Simulation summary

LDA gives P_S (5-fold site) in Cu1 S1 (Cmcm, no. 63) (5.56% P substitution) a density of electronic states g(E) within roughly 0.4 eV on either side of the Fermi level of 0.335 states/eV per atom.
PBEsol predicts that the (11-20) surface of Co3 Fe1 (P-6m2, no. 187) (d_slab = 7.4 Å) has a work function φ of 4.36 eV.
PBE+D3(BJ) gives a nanosheet of Ga6 S1 Se5 (remark: doubtful) a VBM depth below vacuum of 5.62 eV.
PBEsol gives a nanosheet of Se1 Te5 W3 (remark: doubtful: the cell and its end members may not have kept one structure) an enthalpy of mixing from the two-dimensional end members WTe2 and WSe2 of the same structure type of 7.253 meV per atom.
PBEsol predicts that the (001) surface of SnGeO4 (P-421m) (6.1 Å film) (remark: doubtful) has a surface energy per unit area of 1.17 J m-2.
PBEsol predicts that the (101) surface of Pt1 Si4 (P4/nbm, no. 125) (d_slab = 5.4 Å) (remark: doubtful: it includes the strain energy of another functional's geometry) has a surface energy per unit area of 1.06 J m-2.
vdW-DF2 gives vanadium on the molybdenum site in a sheet of Mo1 S4 W1 (16.7% V-doped, at an in-plane biaxial strain of +2%) a work function φ of 5.98 eV.
PBEsol predicts that Zn_Ga in A15 Nb3Ga (1 of 8 replaced) has a substitution energy E_sub of 0.87 eV.
PBE+D3(BJ) gives Sn3S4Se2 (P-3m1) an a-axis length of 3.724 Å and a lattice parameter c of 17.77 Å.
rev-vdW-DF2 gives a sheet of HfTiSe2Te2 (Pm) (2 layers) a theoretical band-gap energy of 0.00 eV.
PBE predicts that a neutral Te-on-S antisite in Hf2SSe2Te (P3m1) (under +1.2% of biaxial strain in the (0001) plane (on the ordered crystal's own axes), 24-atom cell, from the pure elements) (remark: doubtful: it includes the strain energy of another functional's geometry) has a defect formation energy of 1.46 eV.
LDA predicts that the (110) surface of nantokite (CuCl) (d_slab = 11.2 Å) has an electron affinity (EA) of 4.12 eV.
PBE predicts that rock-salt BaS (Fm-3m, no. 225) has a maximum phonon frequency at Γ (simulation cell) of 171.2 cm⁻¹.
When InSe (layered, R3m) is measured, the electron affinity is 4.45 eV (few layers). rev-vdW-DF2 gives a sheet of monoclinic InSe (C2/m) (1 layer) an electron affinity (EA) of 3.97 eV.
r2SCAN gives F substituting for H in Li4RhH4 (I4/m) (1 in 16) (remark: doubtful: it includes the strain energy of another functional's geometry) a substitution energy E_sub of -4.15 eV.
r2SCAN gives the (100) surface of MnP-type FeP (Pnma) (7.6 Å film) (remark: not the ground state; doubtful) a work function φ of 5.08 eV.
PBEsol predicts that neutral V_Zn (site 3 of 3) in S3 Te2 Zn5 (C2, no. 5) (40 atoms per supercell) has an average outward displacement of the defect's nearest neighbors of -0.259 Å and a maximum host-atom displacement Δr_max of 0.570 Å.
rSCAN gives Ag substituting for Li in LiPdAl2 (Fm-3m) (1 in 8) a density of electronic states g(E) within roughly 0.4 eV on either side of the Fermi level of 0.204 states/eV per atom.
PET-OMat-S (machine-learned potential) gives the (100) surface of Rh1 Te2 (Pnnm, no. 58) (d_slab = 13.5 Å) a surface energy per unit area of 0.74 J m-2.
MACE-MPA-0 (machine-learned potential) predicts that the (11-20) surface of Hf1 N2 Ti1 (P-6m2, no. 187) (d_slab = 9.1 Å) has a surface energy per unit area of 2.32 J m-2.
PBE+D3(BJ) gives a nanosheet of In6 S1 Se3 Te2 (Cm, no. 8) (2 layers thick) a VBM depth below vacuum of 5.43 eV.
LDA predicts that Ta_Nb in Hf1 Nb1 S4 (P-3m1, no. 164) (1 of 4 replaced) has a density of electronic states g(E) within roughly 0.4 eV on either side of the Fermi level of 0.336 states/eV per atom.
MACE-MPA-0 (machine-learned potential) gives Lu1 O3 Y1 (Cm, no. 8) a volume per atom of 13.6 A^3/atom.
PBEsol gives O4 Si1 Sn1 (P21, no. 4) an a-axis length of 5.258 Å, a b-axis lattice constant of 8.876 Å and a lattice parameter c of 5.300 Å.